First-principles data

We ran r2SCAN+rVV10 on V₂CdTe₄ [C2/m, monoclinic] (remark: doubtful: it includes the strain energy of another functional's geometry) and found that its energy of formation is -0.50 eV per atom.

We ran DFT (PBEsol) on VLiSe₃ [Cm, monoclinic] (remark: doubtful) and found that its static permittivity is 12.8.

We ran PET-OMAD-S (machine-learned potential) on Cd₃ZnTe₃Se [R3m, rhombohedral] and found that its elastic constant C44 is 13.64 GPa, its Poisson's ratio (Hill average) is 0.342, its longitudinal speed of sound in a polycrystal is 3.350 km/s, its transverse speed of sound in a polycrystal is 1.642 km/s and its elastic Debye temperature is 174.7 K.

We ran hybrid DFT (HSE06) on NiPtGeSi [Pmm2, orthorhombic] (under 7.5 GPa pressure) and found that its density of states within about 0.2 eV of the Fermi level is 0.170 states/eV per atom and its mean Fermi velocity is 7.943 10⁵ m/s.

We ran DFT (PBEsol) on CuLa₂LiO₂Se₂ [P4̄m2, tetragonal] and found that its volume is 17.7 Å³ per atom.

When paramontroseite vanadium(IV) oxide (-1.2% equibiaxial strain in (010)) is calculated with DFT (PBEsol), the density of states within about 0.4 eV of the Fermi level is 0.513 states/eV per atom, the spin polarisation near the Fermi level is 84.95 %, the largest spin moment on one atom is 0.834 μB, the energy relative to the unstrained cell is 1.602 meV/atom and the mean in-plane stress, positive in tension is -2.102 GPa.

When Pt₂BaAs [I4̄2d, tetragonal] is calculated with DFT (PBEsol), the volume is 27.0 Å³ per atom.

We ran HLE17 on hexagonal diamond Si [P63/mmc] and found that its computed band gap is 1.49 eV. As measured, it has a band gap of 1.2 eV (4-layer polytype, optical transmission).

When InSc₃N₄ [Pm3̄m, cubic] (-1% uniaxial strain parallel to [111]) is calculated with DFT (r2SCAN), the lattice constant a is 4.544 Å, the density is 5.410 g/cm³, the mean distance to the nearest neighbour is 2.272 Å, the shortest distance from N to its first shell of neighbours is 2.272 Å, the longest distance from N to its first shell of neighbours is 2.272 Å and the mean transverse strain is 0.190 %.

When InGaAl2P4 [Amm2] is calculated with DFT (r2SCAN), the shear modulus (Hill average) is 47.39 GPa, the Young's modulus (Hill average) is 119.6 GPa, the Poisson's ratio (Hill average) is 0.262, the Vickers hardness (empirical estimate) is 7.156 GPa and the longitudinal speed of sound in a polycrystal is 6.500 km/s.

We ran hybrid DFT (HSE06) on CrInO₂ [R3̄m, rhombohedral] (+1.5% equibiaxial strain in (112̄0), other strain components zero) (remark: without LO-TO splitting) and found that its top optical phonon is 604 cm⁻¹.

We ran MACE-MPA-0+D3(BJ) (machine-learned potential) on lanthanum dititanate [C2/m, monoclinic] and found that its lowest optical phonon at the zone centre (negative if imaginary) is 70.10 cm⁻¹.

When Ni₃PdSi₄ [Amm2, orthorhombic] (-1% equibiaxial strain in (100)) is calculated with optPBE-vdW, the volume is 12.6 Å³ per atom.

When B4AsP3 [Cm] is calculated with HISS, the hole mass (harmonic mean over directions) is 0.318 m_e, the shear modulus (Hill average) is 176.7 GPa, the Young's modulus (Hill average) is 396.8 GPa, the highest zone-centre vibration of the computed cell is 841.3 cm⁻¹, the energy of mixing from BAs and BP in the P63mc structure is 13.65 meV/atom and the Poisson's ratio (Hill average) is 0.123.

When La2Pd2GeAs [P-6m2] (at 1 GPa) is calculated with DFT (PBEsol), the density of states within about 0.2 eV of the Fermi level is 0.592 states/eV per atom.

When Ti3InO [Pm-3m] is calculated with PBEsol+DMFT, the largest lasting moment of a d shell in the paramagnet is 0.461 μB, the largest instantaneous moment of a d shell is 1.679 μB and the mass enhancement of the quasiparticles is 1.510.

We ran DFT (PBEsol) on Al₂InN₃ [I4̄m2, tetragonal] and found that its static permittivity is 10.1.

When TiBa₂OS₃ [Immm, orthorhombic] is calculated with hybrid DFT (HSE06), the mean electron mass is 0.89 electron masses.

When orthorhombic lanthanum scandium oxide [Pnma, orthorhombic] (uniaxial ε_[010] = +2.4%, ε⊥ = 0) is calculated with r2SCAN+D3(BJ)-ATM, the computed smallest direct gap is 4.474 eV. Experiment gives unstrained LaScO3 (Pnma) a band gap of 6.0 eV (onset of optical conductivity).

When ErTeF [P4/nmm, tetragonal] is calculated with HSE12s, the net moment is 0.90 μB per atom.

We ran DFT (PBEsol) on YLa₂Mg [P4mm, tetragonal] (-1.6% equibiaxial strain in (001)) and found that its volume is 30.4 Å³ per atom.

When HfTiSi2O8 [C222] (-2.25% uniaxial strain along [010]) is calculated with DFT (PBEsol) (remark: doubtful: two programs disagree under PBEsol), the mean lattice thermal conductivity at 300 K is 5.996 W/(m K) and the mean lattice thermal conductivity at 300 K with a single isotope of each element is 6.007 W/(m K).

We ran DFT (PBEsol) on CeAg₂CsCl₆ [R3, rhombohedral] and found that its energy of formation is -1.47 eV per atom.

When calcium fluorotitanate [Fm3̄m, cubic] is calculated with WC, the computed band gap is 4.88 eV.

When Hf₂PbSrO₆ [Imm2, orthorhombic] is calculated with DFT (PBEsol), the computed band gap is 3.39 eV.

We ran DFT (PBEsol) on LaAgTe2 [P-421m] and found that its volume is 31.6 Å³ per atom.

We ran PET-OMAD-S (machine-learned potential) on Mg2STe [P3m1] (+2.25% biaxial strain in the (0001) plane, other dimensions held) and found that its lowest optical phonon at the zone centre (negative if imaginary) is 61.80 cm⁻¹.

We ran DFT (PBEsol) on Ag₂TiHf [P4mm, tetragonal] and found that its elastic constant C13 is 112.9 GPa, its elastic constant C33 is 166.8 GPa, its elastic constant C44 is 87.79 GPa, its Drude plasma energy (mean over directions) is 4.133 eV, its Drude plasma energy (in the basal plane) is 4.373 eV and its Drude plasma energy (along c) is 3.605 eV.

We ran PET-MAD-S 1.6 (machine-learned potential) on AuKSe₂ [P4/mbm, tetragonal] (-2% equibiaxial strain in (100)) and found that its energy relative to the unstrained cell is 4.546 meV/atom and its mean in-plane stress, positive in tension is -1.357 GPa.

We ran DFT (r2SCAN) on NiAs-type baria [P6₃/mmc, hexagonal] (-2.4% uniaxial strain parallel to [11̄00]) and found that its computed band gap is 2.91 eV. As measured, unstrained BaO (Fm-3m) has a band gap of 4.2 eV (single crystal).

When monoclinic aluminum orthoniobate [C2/m, monoclinic] (-1% equibiaxial strain in (001)) is calculated with PET-MAD-S 1.6+D3(BJ) (machine-learned potential), the energy relative to the unstrained cell is 2.936 meV/atom and the mean in-plane stress, positive in tension is -4.087 GPa.

We ran PET-OMAD-S (machine-learned potential) on Li5AuO2Te [P4/mmm] and found that its lowest optical phonon at the zone centre (negative if imaginary) is 60.74 cm⁻¹.